1. SnSSe (space group Cm), +2% uniaxial deformation along [010]: PBE+D3(BJ) maximum distance from Sn to its first-shell neighbors 2.730 Å
2. MoSe<sub>2</sub>, nanosheet, -1.2% in-plane uniaxial strain perpendicular to the shortest lattice vector: DFT (PBE) orientationally averaged effective hole mass (harmonic average) 0.648 m₀, ΔE vs. the undeformed cell 1.437 meV atom⁻¹, in-plane uniaxial stress (+ tensile, − compressive) -1.284 N/m
3. Ti<sub>2</sub>CoCu (space group P4mm): DFT (PBE) net spin moment 0.19 μB/atom
4. Ge<sub>3</sub>N<sub>2</sub> (space group R3m): PET-OMat-S (machine-learned potential) (remark: without LO-TO splitting) highest optical phonon frequency at Γ 519 cm⁻¹
5. KCo<sub>2</sub>In<sub>9</sub> (space group P6/mmm), (10-10) biaxial strain, ε = -3%: DFT (r2SCAN) electronic density of states near the Fermi level (within about 0.4 eV) 0.277 states/eV per atom, ΔE vs. the undeformed cell 15.44 meV atom⁻¹, mean in-plane stress σ<sub>∥</sub> (positive = tensile) -3.723 GPa
6. Cd5HgS3Se3 (space group Cm): WC theoretical direct band gap 0.361 eV
7. TiMoRu<sub>3</sub>Co<sub>3</sub> (space group P4mm): MACE-MPA-0 (machine-learned potential) wavenumber of the lowest-lying optical phonon at the Brillouin zone centre (negative if imaginary) 112.3 cm⁻¹
8. Cd3SSe2 (space group R3), +3% biaxial strain in the (0001) plane: DFT (r2SCAN) unit-cell parameter a 7.640 Å, c lattice constant 20.36 Å, density 5.104 g cm⁻³, mean distance to the closest neighbouring atom 2.619 Å, minimum distance from Se to its nearest neighbors 2.657 Å, maximum distance from Se to its first-shell neighbors 2.711 Å
9. MgTi11Si8 (space group P4/m), -0.8% biaxial strain in the (001) plane: DFT (PBE) atomic volume 15.3 Å^3/atom
10. Sb2SeTe2, sheet: DFT (r2SCAN) electron affinity χ 4.17 eV
11. Sc2InGaO6 (space group P-3m1), +0.75% uniaxial strain along [0001]: r²SCANh theoretical VBM–CBM gap 3.34 eV
12. Na<sub>2</sub>TaNbO<sub>6</sub> (space group R3), ε = +1% along [0001], all other strain components zero: DFT (PBE) CBM effective mass 0.77 m₀
13. SiO<sub>2</sub> (space group Cc), pressurized to 4 GPa: HSE06@PBE theoretical VBM–CBM gap 7.79 eV; vs lab value: SiO2 (phase not stated) at ambient pressure: band gap = 9.0 eV (indirect)
14. ScNi<sub>6</sub>C<sub>2</sub>Te<sub>2</sub> (space group Pm): PBE+rVV10L electronic density of states near the Fermi level (within about 0.4 eV) 0.559 states/eV per atom
15. MoSSe (space group P6<sub>3</sub>mc), +1.6% uniaxial deformation along [1-100]: PBE+D3(BJ) (remark: without LO-TO splitting) highest optical phonon frequency at Γ 435 cm⁻¹; vs lab value: MoSSe (Janus 2H-type monolayer, P3m1): highest zone-centre phonon = 441 cm⁻¹ (monolayer, 298 K, Raman)
16. Sn<sub>2</sub>GeSi<sub>2</sub> (space group R3m): DFT (PBEsol) atomic volume 26.1 Å^3/atom